rhombohedral SnPbSSe (space group #160) by PBEsol -> D_calc 6.986 g/cm^3, mean NN distance 2.925 Å, unit-cell parameter a 4.188 Å, cell length c 20.52 Å, ⟨d⟩ from the Pb site to its 6 NNs 2.996 Å
MnFeNi2 (space group Pmmm) by revPBE -> average DOS within approximately ±0.4 eV of the Fermi level 0.889 states/eV per atom, max. atomic spin moment ms 2.841 μB
tetragonal ordered PbHf0.5Zr0.5O3 (space group #123), pressure: 9 GPa by MACE-MPA-0+D3(BJ) (machine-learned potential) -> cell volume per atom 13.7 A^3/atom
NaMgAs (space group P4/nmm), at 1 GPa by GW (G0W0 from LDA) -> calculated Eg (direct) 1.761 eV
trigonal ordered SnS1.5Se0.5 (space group #156) by optB86b-vdW (remark: doubtful: it includes the strain energy of another functional's geometry) -> formation energy from the elements -0.24 eV atom⁻¹
trigonal Ti4Al2CN (space group #164), pressure: 2.5 GPa by PBEsol -> cell volume per atom 13.1 A^3/atom
cubic chromium monosilicide (space group #198), +0.5% [111] uniaxial strain by PBEsol -> unit-cell parameter a 4.551 Å, D_calc 5.642 g/cm^3, mean NN distance 2.287 Å, shortest Si–X distance (X in the first shell) 2.285 Å, longest Si–neighbour distance in the first coordination sphere 2.820 Å, average lateral strain -0.124 %; vs measured: unstrained CrSi (B20 (FeSi type), P213): a = 4.62 Å; unstrained CrSi (P213): density = 5.43 g/cm³ (pycnometry)
monoclinic TlNiPO4 (space group #15) by PBE+U -> unit-cell parameter a 6.328 Å, cell length b 7.484 Å, cell length c 18.01 Å, ∠(a, c) of the conventional cell 93.90 °
tetragonal ordered Ti0.5Zr0.5GeO4 (space group #119), same cell size and shape as HfZrGe2O8 by r2SCAN+rVV10 (remark: doubtful) -> conduction-band effective mass 4.24 m_0
MgZnO2 (space group P-4m2) by GW (G0W0 from PBE) -> calculated bandgap 3.59 eV; vs measured: Mg0.5Zn0.5O (alloy): band gap = 4.5 eV (film)
cubic barium boride (space group #221), ε_biax = -3.6% in the (110) plane, all other strains zero by PBEsol -> E_strain 38.08 meV per atom, mean biaxial stress (tension positive) -16.67 GPa
hexagonal ZrRuSi (space group #189), ε_biax = -3% in the (0001) plane, all other strains zero by PBEsol -> average DOS within approximately ±0.2 eV of the Fermi level 0.438 states/eV per atom
tetragonal CuSnO2 (space group #99), pressure: 2 GPa by PBE+D3(BJ) (remark: doubtful) -> cell length c 3.834 Å
tetragonal ZrNbCN (space group #123) by PBEsol -> ΘD (elastic) 723.7 K
monoclinic iron arsenide sulfide (space group #14), ε_biax = -4.5% in the (100) plane, all other strains zero by r2SCAN (remark: doubtful) -> calculated Eg (direct) 1.062 eV; vs measured: unstrained FeAsS (P21/c): band gap = 0.78 eV
orthorhombic Ti2MoNbRu4 (space group #47), (100) plane strained biaxially by -2.4% by r2SCAN -> average DOS within approximately ±0.2 eV of the Fermi level 0.735 states/eV per atom, E_strain 23.28 meV per atom, mean biaxial stress (tension positive) -10.30 GPa
monoclinic TiMoN (space group #15) by PBE -> average DOS within approximately ±0.4 eV of the Fermi level 0.576 states/eV per atom
alpha-quartz silicon(IV) oxide (space group #154) by PBEsol (remark: doubtful: it includes the strain energy of another functional's geometry) -> formation energy from the elements -2.86 eV atom⁻¹; vs measured: formation enthalpy = -910.9 kJ/mol (298 K, Kubaschewski thermochemical tables)
tetragonal Cd2ZnSe3 (space group #119), (001) plane strained biaxially by -2% by PBE -> out-of-plane strain normal to (001) 2.503 %
monoclinic BiSbTe3 (space group #12) by PBE+D3(BJ) -> formation energy from the elements -0.12 eV atom⁻¹
monoclinic InLiO (space group #12), pressure: 8 GPa by r2SCAN -> unit-cell parameter a 6.070 Å, cell length b 6.948 Å, cell length c 8.302 Å, D_calc 5.229 g/cm^3, mean NN distance 1.936 Å, shortest In–X distance (X in the first shell) 2.039 Å
tetragonal TaCoNiAl (space group #99) by PBE -> formation energy from the elements -0.42 eV atom⁻¹
rocksalt beryllium selenide by PET-OMat-S (machine-learned potential) -> Voigt–Reuss–Hill shear modulus 48.72 GPa, VRH-averaged elastic modulus E 117.8 GPa, ΔE relative to the ZB phase 551.2 meV per atom, isotropic Poisson ratio (VRH) 0.209, longitudinal sound velocity vl (polycrystalline) 5.196 km/s, transverse acoustic velocity vT in polycrystalline form 3.153 km/s
tetragonal Ta2W2Mo (space group #107) by LAK -> average DOS within approximately ±0.2 eV of the Fermi level 0.500 states/eV per atom
orthorhombic VMo3Ge4Si4 (space group #44), (001) plane strained biaxially by +1.2% by SevenNet-0 (machine-learned potential) -> cell volume per atom 14.5 A^3/atom
ZrNb2CN2 (space group Immm) by PBEsol -> average DOS within approximately ±0.2 eV of the Fermi level 0.399 states/eV per atom
monoclinic ordered Sn1.5Ge0.5SiN4 (space group #5), +0.8% [010] uniaxial strain by PET-OMAD-S (machine-learned potential) -> cell volume per atom 12.4 A^3/atom
triclinic SiPCl (space group #1), uniaxial strain ∥ [001]: +1.6%, transverse dimensions constant by PBEsol+D3(BJ) (remark: doubtful) -> conduction-band effective mass 0.91 m_0
PtBi2 (space group P-3m1) by WC -> average DOS within approximately ±0.2 eV of the Fermi level 0.607 states/eV per atom, Fermi-surface average of vF 8.253 10⁵ m/s
rhombohedral ordered Sc0.5In0.5N (space group #166), (11-20) plane strained biaxially by +3% by r2SCAN -> E_strain 27.40 meV per atom, mean biaxial stress (tension positive) 11.69 GPa
orthorhombic Mo2IrCu (space group #25), pressure: 8 GPa by PBEsol -> DOS at EF 0.671 states/eV per atom, Fermi-surface average of vF 4.076 10⁵ m/s
monoclinic Ti3VO8 (space group #8), (001) plane strained biaxially by -1% by PBE -> max. atomic spin moment ms 0.881 μB, E_strain 2.495 meV per atom, mean biaxial stress (tension positive) -3.013 GPa